Computed values

1. TaNbO₅ (No. 12), at 4 GPa: HSE06@PBE calculated bandgap energy 3.74 eV
2. PtCu₂Al (No. 166): EAM (force field) (remark: without LO-TO splitting) ω_max(Γ) 295 cm^-1
3. 2H-SiGe: DFT (PBEsol) calculated minimum vertical band gap 0.293 eV
4. Ti₂SiGeO₈ (No. 71), +0.5% biaxial strain in the (001) plane: rigid-ion Morse (force field) cell volume per atom 9.7 A^3/atom
5. KScO₂ (No. 166), -1.6% biaxial strain in the (0001) plane: DFT (PBE) lattice constant a 3.196 Å, lattice parameter c 18.59 Å, crystal density 3.515 g/cm³, mean NN distance 2.293 Å, distance from potassium to the closest atom in its first coordination shell 2.713 Å, maximum first-shell bond length around potassium 2.713 Å; vs measured: unstrained KScO2 (α-NaFeO2 type, R-3m): a = 3.22, c = 18.3 Å (powder), density 3.46 g/cm³ (powder)
6. Li2TaNbO6 (C2), +2% biaxial strain in the (100) plane: WC calculated minimum vertical band gap 3.901 eV
7. K₃TaNb₂O₉ (No. 38), +3% biaxial strain in the (100) plane: DFT (r2SCAN) strain energy per atom 12.49 meV/atom, average in-plane stress (tensile positive) 4.678 GPa
8. AsSbSe₂Te, 2D form: DFT (PBEsol) calculated bandgap energy 0.48 eV
9. Pb₃C₂Ge (No. 8): vdW-DF-cx (remark: doubtful: it includes the strain energy of another functional's geometry) ΔHf 1.21 eV per atom
10. ZnSnPSb (Pmm2): MACE-MPA-0 (machine-learned potential) lowest optical-branch frequency at the BZ center (negative for an imaginary mode) 58.03 cm^-1
11. FeMoPBi (No. 156): DFT (PBEsol) net magnetic moment μ 0.34 μ_B/atom
12. HgBrI (No. 115): PET-MAD-S 1.6+D3(BJ) (machine-learned potential) (remark: without LO-TO splitting) ω_max(Γ) 145 cm^-1; vs measured: HgBrI (alloy, Cmc21): highest zone-centre phonon 226 cm⁻¹ (Raman spectroscopy)
13. TiMo₂SiC₄ (No. 156), P3m1 order with 20% unlike pairs: DFT (r2SCAN) lattice constant a 3.316 Å, lattice parameter c 10.32 Å, crystal density 5.336 g/cm³, mean NN distance 1.978 Å
14. Bi2FeAlO6 (P4/mmm): DFT (r2SCAN) electronic density of states near the Fermi level (within about 0.2 eV) 0.541 states/eV per atom, spin polarization near the Fermi level -43.47 %, largest local magnetic moment (spin contribution) 2.297 μ_B
15. TiS2, sheet: DFT (LDA) vacuum work function 5.94 eV
16. CuSnP₂ (No. 122): DFT (PBEsol) electronic density of states near the Fermi level (within about 0.2 eV) 0.519 states/eV per atom
17. defect chalcopyrite HgGa₂S₄ (No. 82): DFT (PBEsol) cell volume per atom 22.5 A^3/atom; vs measured: volume 22.21 Å³/atom (diffraction)
18. Ag₂BaMgP₂O₈ (No. 164): TPSS calculated minimum vertical band gap 3.174 eV
19. MgCd₂ZnTe₄ (No. 8): DFT (PBE) cell volume per atom 34.1 A^3/atom
20. Ge₂Sn₃SiN₈ (No. 6), -0.75% biaxial strain in the (100) plane: PET-MAD-S 1.6 (machine-learned potential) cell volume per atom 14.0 A^3/atom
21. Ba3SrO2I4 (Cm), -2.4% uniaxial strain along [010]: MACE-MPA-0 (machine-learned potential) strain energy per atom 2.562 meV/atom, longitudinal stress in uniaxial tension (+) or compression (−) -0.923 GPa
22. HfTaTi₂Si₄ (No. 47): WC electronic density of states near the Fermi level (within about 0.2 eV) 0.565 states/eV per atom
23. MgCdH₃F (No. 38): PET-MAD-S 1.6 (machine-learned potential) cell volume per atom 11.5 A^3/atom
24. MnFe₇ (No. 10), +3% biaxial strain in the (001) plane: PET-OMat-S (machine-learned potential) cell volume per atom 11.7 A^3/atom
25. K3In3Bi2 (P-6m2): DFT (PBEsol) calculated bandgap energy 0.00 eV
26. HgZnTe₂ (No. 160), +1% biaxial strain in the (11-20) plane: PET-OMat-S+D3(BJ) (machine-learned potential) strain energy per atom 1.508 meV/atom, average in-plane stress (tensile positive) 0.756 GPa
27. Sr₂TiRuO₆ (No. 87): PBE+rVV10L ΔHf -2.57 eV per atom
28. BaHg (Pm-3m), on the lattice of SrHg: DFT (PBEsol) mean NN distance 3.395 Å, average distance from the Ba site to its 8 nearest neighbors 3.395 Å
29. In₂Os₂O₇ (No. 227): DFT (PBEsol) electronic density of states near the Fermi level (within about 0.4 eV) 0.704 states/eV per atom, spin polarization near the Fermi level -11.32 %, largest local magnetic moment (spin contribution) 0.625 μ_B
30. ScIn₃N₄ (No. 221), +1.2% uniaxial strain along [111]: PBE0 (remark: doubtful: the step to a band edge, which was taken from another method's bands, may not hold here) calculated bandgap energy 1.61 eV
31. HfS₂ (No. 164), on the lattice of HfSe2: HSE03 calculated bandgap energy 1.92 eV; vs measured: unstrained HfS2 (1T octahedral layered, P-3m1): band gap 1.96 eV
32. NaNbS₂ (No. 194), -3.6% biaxial strain in the (10-10) plane, other dimensions held: PET-MAD-S 1.6 (machine-learned potential) lowest optical-branch frequency at the BZ center (negative for an imaginary mode) 67.39 cm^-1